DFT results

compound  symmetry  case  theory  remark  result  experiment
Ca2Al2SiO7  Cc  -  r2SCAN+U ΔSCF, scaled to measurement  in a strongly distorted host  estimated lowest 4f→5d absorption energy of Ce³⁺ 3.74 eV  -
cubic BaNb₂Al₂₀  Fd3̄m  -  DFT (r2SCAN)  -  average volume per atom 18 Å³/atom  -
triclinic Ca₈Ti₇TcO₂₄  P1̄  -  hybrid DFT (HSE06)  -  computed band-gap energy 2.6 eV  -
HgGeSiO5  C2/c  -  DFT (r2SCAN)  -  bulk elastic modulus 144 GPa  -
cubic LiYF₄  Ia3̄d  -  DFT (r2SCAN)  -  computed band-gap energy 7.4 eV  LiYF4 (scheelite, I41/a): band gap 10.0 eV
trigonal V₅S₈  P3m1  -  DFT (r2SCAN)  -  formation energy from the elements -1.2 eV per atom  -
orthorhombic Pr₆Dy₉H₄O₁₅F₁₁  Amm2  -  DFT (r2SCAN)  -  ρ 8.06 g/cm^3; ΔE vs. competing phases 181 meV per atom  -
orthorhombic Ca₉Sc₂O₁₂  Cmcm  (111) surface plane  DFT (r2SCAN)  may be polar  surface energy 1.3 J/m2  -
orthorhombic LiRh₄In₅  Cmmm  -  hybrid DFT (HSE06)  -  computed band-gap energy 0.0 eV  -
Rb2CuVTe4  Fddd  -  DD-r2SCANH with spin-orbit coupling  -  excess of the smallest direct bandgap over the fundamental bandgap at the DD-r2SCANH level 0.16 eV  -
YPtSb  F-43m  -  r2SCAN+rVV10  -  average volume per atom 24 Å³/atom  volume 23.05 Å³/atom (diffraction)
SrZr3C2N2  R-3m  -  DFT (r2SCAN)  -  formation energy from the elements -1.3 eV per atom  -
B2 LuRh  -  -  DFT (r2SCAN)  -  computed band-gap energy 0.0 eV  -
Ga8Al7Ge2SiAs14  Fmm2  -  RPBE  -  RPBE adsorption energy of N 0.86 eV  -
trigonal Al₂V₄O₉  P3̄c1  -  DFT (r2SCAN)  the magnetic order is undecided  total magnetic moment per atom 0.0 μB per atom  -
cubic Ni₂Cu₃Al₃  Pn3̄m  -  DFT (r2SCAN)  -  average volume per atom 12 Å³/atom  -
tetragonal MnFeCo₂  P4/nmm  -  DFT (r2SCAN)  -  transport spin polarisation Pt (negative for minority spin) 0.00 %; smallest principal plasma frequency 0.49 eV; ωp (maximum over directions) 4.52 eV; ρλ figure of merit 16.9 10⁻¹⁶ Ω m²; resistivity × electron MFP, best axis 11.4 10⁻¹⁶ Ω m²; resistivity × electron MFP, worst axis 718.2 10⁻¹⁶ Ω m²  -
monoclinic Sc₂GaTe  P2₁/m  (012) surface plane  DFT (r2SCAN)  -  surface energy 0.8 J/m2  -
KTi6O12  C2/m  -  DFT (r2SCAN)  -  rigidity modulus 62 GPa; modulus of elasticity in tension 164 GPa  -
Y7Bi3O10Cl10  Pm  -  DFT (r2SCAN)  -  total magnetic moment per atom 0.0 μB per atom  -
trigonal Zn₅I₂O₁₂  P312  -  DFT (r2SCAN)  -  ρ 6.31 g/cm^3; cohesion energy 3.24 eV per atom  -
cubic LiNiIn₂  Fm3̄m  (331) surface plane, spin-unpolarized  r2SCAN+rVV10  -  surface energy 1.0 J/m2  -
monoclinic TiGe₂F₈  C2/c  -  r2SCAN+U+rVV10  -  average volume per atom 14 Å³/atom  -
Ba4Sb2O  P4/nmm  -  DFT (r2SCAN)  -  formation energy from the elements -1.7 eV per atom  -
rhombohedral LuGaO₃  R3c  -  DFT (r2SCAN)  -  computed lowest direct bandgap 4.34 eV  -
KHfO3  Pm-3m  -  DFT (r2SCAN)  -  bulk elastic modulus 147 GPa  -
CoPt2Cu  P4/mmm  -  DFT (r2SCAN)  -  rigidity modulus 80 GPa; modulus of elasticity in tension 214 GPa  -
Mg5Zn3Ta4O18  P3  -  DFT (r2SCAN)  -  total magnetic moment per atom 0.0 μB per atom  -
tetragonal Na₂Zn₁₁S₁₂  P4̄m2  -  r2SCAN+rVV10  -  total magnetic moment per atom 0.0 μB per atom  -
hexagonal Sm₃BeAlO₇  P6₃  -  hybrid DFT (HSE06)  4f levels left out  computed band-gap energy 6.4 eV  -
YNiO3  R-3  -  r2SCAN+U  -  formation energy from the elements -2.5 eV per atom  -
Th2Co2In  Immm  (001) surface  RPBE  -  RPBE E_ads(N₂, molecular) -0.82 eV  -